First-principles data

With r²SCAN, we obtain for lithium gallium selenide (Cm) (remark: doubtful: it includes the strain energy of another functional's geometry) an E − E(I-42d ordering) of 116.9 meV per atom. Calculations on Ga2S3 (Imm2) (at 2 GPa) with LDA yield a distance from S to its farthest first-shell neighbor of 2.292 Å and a ΔV/V0 of -4.163 %. Calculations on Na2ZrMoO6 (R3) with SCAN yield a calculated lowest direct bandgap of 2.386 eV. Calculations on WVS2Se2 (P3m1) (+1% biaxial strain in the (0001) plane) with PBE+D3(BJ) yield a total magnetic moment per atom of 0.14 Bohr magnetons per atom. With PBEsol, we obtain for Pb2CGe (Pmn21) an average DOS within approximately ±0.2 eV of the Fermi level of 0.152 states/eV per atom. Calculations on Hf2TiNiSi4 (Pm) with PBEsol yield an average DOS within approximately ±0.2 eV of the Fermi level of 0.533 states/eV per atom. With PBEsol, we obtain for AlInO3 (R-3c) (remark: doubtful: it includes the strain energy of another functional's geometry) a formation enthalpy of -2.33 eV/atom. Calculations on Tb2Fe5Zn2 (R-3m) with PBE yield an atomic volume of 15.9 Å3/atom. With SevenNet-0 (machine-learned potential), we obtain for KAlTi2O6 (Pmm2) (remark: doubtful: it relaxed to a cell whose proportions differ from the given one's by over 8%) a formation enthalpy of -2.75 eV/atom. Calculations on ordered W0.25Mo0.75Te2 (Imm2) (+3% biaxial strain in the (010) plane) with rev-vdW-DF2 yield a distance from Mo to its farthest first-shell neighbor of 2.756 Å and a strain component in the direction normal to (010) of -1.519 %. Calculations on Zn2BiNbN4 (Pm) with PET-OMAD-S (machine-learned potential) yield a formation enthalpy of -0.12 eV/atom. With PBEsol, we obtain for Cd6SSe2Te3 (P3m1) a formation enthalpy of -0.46 eV/atom. With LDA, we obtain for PtAuNi2Si2 (P3m1) (-0.5% biaxial strain in the (0001) plane) a lattice parameter along the a axis of 3.816 Å, a c-axis lattice parameter of 6.387 Å, a ρ of 11.66 g cm⁻³, a nearest-neighbor distance averaged over all atoms of 2.303 Å, a minimum first-shell distance around Ni of 2.173 Å and a distance from Ni to its farthest first-shell neighbor of 2.893 Å. Calculations on hcp Cu (P63/mmc) with EAM (force field) yield an energy relative to fcc of 3.07 meV per atom. With rigid-ion Morse (force field), we obtain for BST50 (R3m) (remark: doubtful) an atomic volume of 12.5 Å3/atom. With PBE, we obtain for Cu2Ni (I4/mmm) an atomic volume of 11.5 Å3/atom. Calculations on AgCuAu2Sn2 (Immm) (+0.75% uniaxial strain along [001]) with PBE+D3(BJ) yield an average DOS within approximately ±0.2 eV of the Fermi level of 0.340 states/eV per atom. Calculations on TiWCo6 (P-6m2) with r²SCAN yield an average DOS within approximately ±0.2 eV of the Fermi level of 0.846 states/eV per atom. With r²SCAN+rVV10, we obtain for Sc2AlN3 (Immm) (-3% biaxial strain in the (001) plane) a directional harmonic mean hole mass ⟨1/mh*⟩⁻¹ of 0.401 m_0, a strain energy Es of 32.84 meV per atom and a mean in-plane stress (negative in compression) of -17.37 GPa. With PET-MAD-S 1.6 (machine-learned potential), we obtain for Ge3Si7 (R3m) a shear modulus (VRH average) of 50.76 GPa, an E_VRH of 126.3 GPa, a C11 of 157.5 GPa, a C12 of 49.07 GPa, a C13 of 40.23 GPa and a C33 of 166.2 GPa. In the lab, Ag2Se (P212121) shows a band gap of 0.15 eV (orthorhombic). With r²SCAN, we obtain for β-silver selenide a calculated VBM–CBM gap of 0.00 eV. Measurements on Cd0.5Zn0.5S0.5Se0.5 (wurtzite, P63mc) find a band gap of 2.45 eV (film, 300 K, optical transmission). With GW (G₀W₀@PBE), we obtain for CdZnSSe (Pmm2) a calculated lowest direct bandgap of 1.814 eV. Calculations on NiRu (P4/mmm) (on the lattice of NiFe) with PBEsol yield a K0 of 451 GPa. With PBEsol, we obtain for GaAl2Sb3 (P3m1) an atomic volume of 29.1 Å3/atom. With PBE, we obtain for Na4B2O5 (C2/c) a calculated lowest direct bandgap of 3.705 eV. In the lab, Na2MoO4 (Fd-3m) shows an optical gap of 4.57 eV (absorption edge from [F(R)hv]^2 plot, UV-Vis diffuse reflectance). Calculations on spinel sodium molybdate with SCAN yield a calculated VBM–CBM gap of 4.84 eV. Calculations on Au4InAs (F-43m) with rSCAN (remark: doubtful) yield an average DOS within approximately ±0.2 eV of the Fermi level of 0.352 states/eV per atom. Calculations on HfGe2SiO8 (Pm) (-0.8% biaxial strain in the (001) plane) with PBEsol yield a strain energy Es of 1.451 meV per atom and a mean in-plane stress (negative in compression) of -2.976 GPa. With LDA, we obtain for strontium hafnate (P4/mbm) (remark: doubtful: it includes the strain energy of another functional's geometry) a structural energy difference relative to the I4/mcm form of 8.18 meV per atom. With LDA, we obtain for K4SnS4 (P-43m) (remark: without LO-TO splitting) a highest optical phonon frequency at Γ of 336 cm^-1. With GW (G₀W₀@PBEsol), we obtain for orthorhombic silicon disulfide a calculated lowest direct bandgap of 4.809 eV. Experiment gives TaC (Fm-3m) a volume of 11.04 Å³/atom (diffraction). Calculations on rock-salt tantalum carbide with AM05 yield an atomic volume of 10.9 Å3/atom.